Formula; Symmetry; System; Method; Remark; Result; measured
ZnSbO2Br; P4mm; -; hybrid DFT (HSE06); -; computed lowest direct bandgap 3.53 eV; -
SnS:Li (N_Li = 10^17.5 cm⁻³, T_growth = 400 °C, anion share = 0.5); -; -; VASP (PBEsol); -; "log₁₀(p/cm⁻³) 18.06; acceptor ionization energy E_A 0.00139 eV; log₁₀ of the charge carried by compensating defects in e per cm³ 12.57; log10 of the solubility limit in cm⁻³ 19.56; supersaturation of the dopant -0.359 eV"; -
cubic Ba2DyBiO6; Fm-3m; -; DFT (r2SCAN); -; "self-trapped electron level depth 1.28 eV; electron self-trapping energy 0.38 eV"; -
boron-doped silicon with a dopant concentration of 10^19.1 cm⁻³, grown at 1000 °C under a hydrogen partial pressure of 10^−2.5 bar and subsequently annealed at 400 °C; -; -; VASP (PBEsol with hybrid band edges); -; "log₁₀(p/cm⁻³) 19.10; log10 of the solubility limit in cm⁻³ 19.59; supersaturation of the dopant -0.217 eV"; -
OV (q = 0) in 3C-SiC with strain components (−1%, −1%, 0%) and isotope fractions of 1.13% C-13 and 0.5% Si-29; -; -; our DFT code (PBE, 216 sites) and PyCCE; -; "number of nuclear memories per center 0.195; T_2* 4.38 µs; Hahn-echo coherence time T_2 2.74 ms"; -
monoclinic MgZnO2; C2/m; share: 38; HSE06 with 38% exact exchange; -; band gap calculated using HSE06 with 38% Hartree–Fock exchange 5.02 eV; MgZnO2 (alloy, P63mc): band gap = 4.5 eV (film)
BaZnO2; P3121; -; DFT (r2SCAN); -; "ρ_calc 5.79 g/cm^3; decomposition energy ΔE_d (compound minus competing phases) -11 meV per atom; E_coh per atom 4.54 eV per atom"; -
Rb3K5Nb8N16; P-1; Zr on Nb's site; r2SCAN, against HSE06's band edges; -; "donor transition level below the conduction band minimum 2.69 eV; energy of the defect's acceptor level (E_VBM = 0) 0.40 eV; ionisation energy of the defect's deepest level with respect to the closer band edge 0.40 eV; defect capture barrier E_b (classical) 6.41 eV"; -
1T-Sc2CCl2; -; -; r2SCAN+rVV10; no self-trapped carrier was found; E_ST(h⁺) 0.00 eV; -
trigonal LaBiUO6; P3m1; -; DFT (r2SCAN); -; "ρ_calc 8.84 g/cm^3; decomposition energy ΔE_d (compound minus competing phases) 3 meV per atom; E_coh per atom 6.14 eV per atom"; -
tetragonal Nb4BeAs; P4/mcc; -; DFT (r2SCAN); -; volume per atom 15.9 A^3/atom; -
HF/TFA (120 °C, 3000 Pa); -; -; our DFT code (PBE-D3); the pressure is the additive's, beside 1,000 Pa of HF; "nitride-surface TS energy for the helper-assisted pathway -0.64 eV; additive-assisted fraction of nitride ER 0.99; additive-assisted transition-state energy on oxide 0.03 eV; log10 of the nitride etching rate in nm min⁻¹ 2.13; base-10 logarithm of the selectivity for nitride 8.08"; -